When hcp nickel (P63/mmc, hexagonal) ([1-100] axis strained uniaxially by +1.6%) is calculated with PBEsol, the unit-cell edge length a is 2.473 Å, the cell parameter along the c axis is 3.997 Å, the density is 9.305 g/cm3, the ⟨d_NN⟩ is 2.434 Å, the shortest Ni nearest-neighbour distance is 2.434 Å and the distance from Ni to its farthest first-shell neighbor is 2.473 Å. Experimentally, unstrained Ni (cubic, Fm-3m) has a density of 8.9 g/cm³ (293 K). Experimentally, unstrained Ni (α, hcp, P63/mmc) has a = 2.5, c = 4.09 Å.
When NiPtFe2 (Cmmm, orthorhombic) (under biaxial strain of -1.5% in the (010) plane) is calculated with PBEsol, the unit-cell edge length a is 5.048 Å, the b is 7.415 Å, the cell parameter along the c axis is 2.569 Å, the density is 12.62 g/cm3, the ⟨d_NN⟩ is 2.524 Å and the shortest Fe nearest-neighbour distance is 2.524 Å.
We ran PBE on ordered Ge0.3Si0.7 (Cm, monoclinic) ([100] axis strained uniaxially by +1.2%) and found that its unit-cell edge length a is 20.65 Å, its b is 3.928 Å, its cell parameter along the c axis is 5.535 Å, its density is 3.188 g/cm3, its ⟨d_NN⟩ is 2.395 Å and its shortest Si nearest-neighbour distance is 2.376 Å.
We ran PBE on L12 PtFe3 and found that its unit-cell edge length a is 3.732 Å, its density is 11.58 g/cm3, its ⟨d_NN⟩ is 2.639 Å, its shortest Pt nearest-neighbour distance is 2.639 Å and its distance from Pt to its farthest first-shell neighbor is 2.639 Å. Experiment gives PtFe3 (Pm-3m) a = 3.727 Å.
We ran PBE on Cu2InAlO4 (P-3m1) (-1.5% uniaxial strain along [0001]) and found that its unit-cell edge length a is 3.129 Å, its cell parameter along the c axis is 11.49 Å, its density is 5.674 g/cm3, its ⟨d_NN⟩ is 1.905 Å, its shortest In nearest-neighbour distance is 2.150 Å and its distance from In to its farthest first-shell neighbor is 2.150 Å.
We ran r²SCAN on GaIn5N6 (P3m1, trigonal) ([11-20] axis strained uniaxially by -3%) and found that its unit-cell edge length a is 3.495 Å, its cell parameter along the c axis is 17.10 Å, its density is 6.828 g/cm3, its ⟨d_NN⟩ is 2.095 Å, its shortest In nearest-neighbour distance is 2.131 Å and its distance from In to its farthest first-shell neighbor is 2.183 Å.
We ran LDA on CuBaP (P63/mmc, hexagonal) and found that its unit-cell edge length a is 4.090 Å, its cell parameter along the c axis is 9.152 Å, its density is 5.809 g/cm3 and its ⟨d_NN⟩ is 2.670 Å. As measured, it has a = 4.239 Å (X-ray diffraction).
We ran PBEsol on NbTa6C7 (R-3m, rhombohedral) (at 6 GPa) and found that its unit-cell edge length a is 3.125 Å, its cell parameter along the c axis is 53.57 Å, its density is 13.88 g/cm3, its ⟨d_NN⟩ is 2.207 Å, its shortest Nb nearest-neighbour distance is 2.217 Å and its distance from Nb to its farthest first-shell neighbor is 2.217 Å.
When cubic magnesium stannide (at 2 GPa) is calculated with PBEsol, the unit-cell edge length a is 6.649 Å, the density is 3.782 g/cm3, the ⟨d_NN⟩ is 2.879 Å, the shortest Sn nearest-neighbour distance is 2.879 Å, the distance from Sn to its farthest first-shell neighbor is 2.879 Å and the relative change in volume ΔV/V_0 is -4.087 %. Experimentally, Mg2Sn (Fm-3m) at ambient pressure has a = 6.765 Å (300 K). Experimentally, Mg2Sn (antifluorite, Fm-3m) at ambient pressure has a density of 3.53 g/cm³.
We ran PBEsol on Fe3Co2 (Fmmm) and found that its unit-cell edge length a is 2.784 Å, its b is 3.945 Å, its cell parameter along the c axis is 19.77 Å, its density is 8.731 g/cm3 and its ⟨d_NN⟩ is 2.407 Å.
We ran PBEsol on Al2GaSb3 (P3m1, trigonal) and found that its unit-cell edge length a is 4.349 Å, its cell parameter along the c axis is 10.65 Å, its density is 4.652 g/cm3 and its ⟨d_NN⟩ is 2.659 Å.
We ran r²SCAN on spinel trinickel tetrasulfide ([111] axis strained uniaxially by +3%) and found that its unit-cell edge length a is 9.430 Å, its density is 4.826 g/cm3, its ⟨d_NN⟩ is 2.205 Å, its shortest S nearest-neighbour distance is 2.171 Å, its distance from S to its farthest first-shell neighbor is 2.284 Å and its strain averaged over the two transverse directions is -0.921 %. Experimentally, unstrained Ni3S4 (Fd-3m) has a = 9.48 Å. Experimentally, unstrained Ni3S4 (cubic, Fd-3m) has a density of 4.77 g/cm³ (298 K).
We ran PBE on Al7Cu3Co2Ru2 (P4mm, tetragonal) (at 6 GPa) and found that its unit-cell edge length a is 2.934 Å, its cell parameter along the c axis is 20.32 Å, its density is 6.640 g/cm3, its ⟨d_NN⟩ is 2.510 Å, its shortest Al nearest-neighbour distance is 2.439 Å and its distance from Al to its farthest first-shell neighbor is 2.998 Å.
We ran PBEsol on In2AgIrBa (I4mm, tetragonal) and found that its unit-cell edge length a is 4.540 Å, its cell parameter along the c axis is 11.85 Å, its density is 9.071 g/cm3 and its ⟨d_NN⟩ is 2.846 Å.
We ran PBEsol on RuCoNi2Al5 (Pmm2) and found that its unit-cell edge length a is 4.046 Å, its b is 4.141 Å, its cell parameter along the c axis is 7.929 Å, its density is 5.153 g/cm3, its ⟨d_NN⟩ is 2.398 Å and its shortest Ru nearest-neighbour distance is 2.410 Å.
We ran PBEsol on GaIn2SbAs2 (Imm2, orthorhombic) and found that its unit-cell edge length a is 4.316 Å, its b is 12.87 Å, its cell parameter along the c axis is 6.108 Å, its density is 5.588 g/cm3 and its ⟨d_NN⟩ is 2.550 Å.
When a two-dimensional structure of WTaS4 (uniaxially strained in-plane by +2.25%, normal to a shortest lattice vector) is calculated with PBEsol, the unit-cell edge length a is 3.215 Å, the b is 5.741 Å, the ⟨d_NN⟩ is 2.421 Å, the thickness d from the bottommost to the topmost atom is 3.108 Å, the shortest W nearest-neighbour distance is 2.413 Å and the distance from W to its farthest first-shell neighbor is 2.426 Å.
When Al3GaIn2N6 (P31m, trigonal) (67% unlike-species pairs, P31m ordering) is calculated with PBE, the unit-cell edge length a is 5.690 Å, the cell parameter along the c axis is 5.358 Å, the density is 5.132 g/cm3 and the ⟨d_NN⟩ is 1.952 Å.
When GaIn6As7 (R3m, rhombohedral) (under biaxial strain of +0.5% in the (0001) plane) is calculated with PBE, the unit-cell edge length a is 4.357 Å, the cell parameter along the c axis is 74.12 Å, the density is 5.245 g/cm3, the ⟨d_NN⟩ is 2.644 Å, the shortest As nearest-neighbour distance is 2.496 Å and the distance from As to its farthest first-shell neighbor is 2.686 Å.
When MgZn3S4 (P3m1) (-2.4% uniaxial strain along [0001]) is calculated with PBEsol, the unit-cell edge length a is 3.859 Å, the cell parameter along the c axis is 12.30 Å, the density is 3.651 g/cm3, the ⟨d_NN⟩ is 2.321 Å, the shortest Mg nearest-neighbour distance is 2.380 Å and the distance from Mg to its farthest first-shell neighbor is 2.425 Å.
When HgFeNd4 (F-43m, cubic) is calculated with PBE, the unit-cell edge length a is 13.82 Å.
We ran PBE on ordered Hf0.25Zr0.75O2 (Pmmm, orthorhombic) and found that its unit-cell edge length a is 3.606 Å, its b is 5.100 Å, its cell parameter along the c axis is 7.213 Å, its density is 7.261 g/cm3, its ⟨d_NN⟩ is 2.207 Å and its shortest O nearest-neighbour distance is 2.205 Å.
We ran LDA on AlGa2ScO6 (R3, rhombohedral) and found that its unit-cell edge length a is 4.971 Å, its cell parameter along the c axis is 13.45 Å, its density is 5.321 g/cm3 and its ⟨d_NN⟩ is 1.906 Å.
We ran PBE on VTaO5 (I4mm, tetragonal) (at 12 GPa) and found that its unit-cell edge length a is 5.082 Å, its cell parameter along the c axis is 8.594 Å, its density is 4.667 g/cm3, its ⟨d_NN⟩ is 1.763 Å, its shortest Ta nearest-neighbour distance is 1.829 Å and its distance from Ta to its farthest first-shell neighbor is 1.898 Å.